Calculated properties

AFQMC gives zinc-blende BeSe (pressurized to 10 GPa) a bulk modulus K of 122 GPa. As measured, BeSe (zinc blende (B3), F-43m) at ambient pressure has a bulk modulus of 92.2 GPa (powder, 300 K).

r2SCAN meta-GGA gives Au$_{4}$Ag$_{3}$ (No. 139) a N(E) within ~0.2 eV of E$_{F}$ of 0.280 states/eV per atom.

SCAN0 predicts that Li2MgH4 (I4/mmm) has a theoretical direct band gap of 6.293 eV.

r2SCAN meta-GGA gives SrCaPt$_{3}$Zn (No. 160) (uniaxially strained by +1.5% along [1$\bar{1}$00], zero transverse strain) a mean distance to the closest neighbouring atom of 2.793 Å, a smallest first-neighbour distance of strontium of 3.104 Å and a distance from strontium to the furthest atom in its first coordination sphere of 3.445 Å.

DFT-LDA gives Ba$_{2}$Mg$_{2}$AlGa$_{5}$ (No. 21) a N(E) within ~0.4 eV of E$_{F}$ of 0.354 states/eV per atom and a formation energy referenced to the I$\bar{4}$m2 phases of BaMgGa$_{3}$ and BaMgAl$_{3}$ of -21.81 meV atom⁻¹.

DFT (PBEsol) predicts that TiIrNiGe (No. 119) has a heat of formation of -0.59 eV/atom.

DFT-LDA gives HfTaPdSi$_{2}$ (No. 8) a N(E) within ~0.4 eV of E$_{F}$ of 0.351 states/eV per atom.

DFT-LDA gives Ca4BiSeSI (I-4m2) (remark: doubtful) a directionally averaged hole effective mass (harmonic mean) of 0.482 m_0.

TM predicts that B4NP2As (Pmm2) (remark: doubtful: the gap is so narrow that the bands may be inverted) has a directionally averaged hole effective mass (harmonic mean) of 0.285 m_0.

HISS predicts that Ga$_{5}$C$_{3}$N (No. 186) has a theoretical direct band gap of 1.872 eV.

r²SCAN+D3(BJ) gives ZrPt2S2Se4 (C2/m) a volumetric mass density of 7.243 g/cc, a mean distance to the closest neighbouring atom of 2.487 Å, a unit-cell parameter a of 13.63 Å, a unit-cell parameter b of 3.695 Å, a c-axis length of 8.126 Å and a lattice angle β of the conventional cell of 105.2 deg.

SevenNet-l3i5 (machine-learned potential) gives Zn$_{2}$InN (No. 166) a bulk modulus K of 60 GPa.

PBE0 predicts that LiSb$_{3}$O$_{4}$Cl$_{2}$ (No. 38) (remark: without LO-TO splitting) has a highest-frequency Γ mode without LO–TO splitting of 588 1/cm.

DFT (PBEsol) predicts that Sc$_{3}$Hf$_{2}$AlRh$_{6}$ (No. 71) (-3.6% (010) biaxial strain, out-of-plane dimension fixed) has a N(E) within ~0.4 eV of E$_{F}$ of 0.587 states/eV per atom, an E(ε) − E(0) of 50.30 meV atom⁻¹ and an average in-plane stress (tensile positive) of -14.95 GPa.

HSE06 hybrid DFT gives KZnSb (P63/mmc) (remark: doubtful: it includes the strain energy of another functional's geometry) a heat of formation of -0.49 eV/atom.

PET-OMat-S (machine-learned potential) gives Sc$_{5}$Co$_{4}$Pt (No. 123) an arithmetic mean of the Voigt and Reuss shear moduli of 46.15 GPa, a VRH Young's modulus of 122.3 GPa, an elastic stiffness coefficient c$_{11}$ of 163.9 GPa, an elastic stiffness coefficient c$_{12}$ of 82.40 GPa, an elastic stiffness coefficient c$_{13}$ of 96.49 GPa and an elastic stiffness coefficient c$_{33}$ of 169.0 GPa.

r2SCAN meta-GGA predicts that NbV$_{2}$Mo (No. 5) has a mean atomic volume of 15.0 Å^3/atom.

SevenNet-0 (machine-learned potential) gives Sr$_{2}$ZnCdO$_{2}$S$_{2}$ (No. 8) a min. optical phonon freq. at Γ (imag. as negative) of 57.74 1/cm.

HISS gives TiAg$_{2}$In$_{4}$ (No. 123) a mean atomic volume of 21.1 Å^3/atom.

DFT-LDA gives Sn3Ge2C (I-4m2) a theoretical band gap E$_{g}$ of 0.00 eV.

r2SCAN meta-GGA predicts that KRbNa$_{2}$ZrS$_{3}$Se (No. 8) has a maximum zone-centre vibrational frequency of the computational cell of 383.3 1/cm.

r2SCAN meta-GGA gives La$_{3}$Hf$_{2}$ScGa$_{6}$ (No. 65) a N(E) within ~0.4 eV of E$_{F}$ of 0.689 states/eV per atom and a maximum zone-centre vibrational frequency of the computational cell of 219.0 1/cm.

PET-MAD-S 1.6 (machine-learned potential) gives V$_{2}$PdAgS$_{4}$ (No. 164) an arithmetic mean of the Voigt and Reuss shear moduli of 41.76 GPa, a VRH Young's modulus of 110.1 GPa, an elastic stiffness coefficient c$_{11}$ of 163.2 GPa, an elastic stiffness coefficient c$_{12}$ of 47.48 GPa, an elastic stiffness coefficient c$_{13}$ of 50.25 GPa and an elastic stiffness coefficient c$_{33}$ of 326.9 GPa.

r2SCAN meta-GGA gives Cu$_{2}$PS$_{4}$ (No. 121) (-1.2% (001) biaxial strain) a unit-cell parameter a of 5.410 Å, a c-axis length of 9.215 Å, a volumetric mass density of 3.525 g/cc, a mean distance to the closest neighbouring atom of 2.120 Å, a smallest first-neighbour distance of sulfur of 2.060 Å and a distance from sulfur to the furthest atom in its first coordination sphere of 2.270 Å.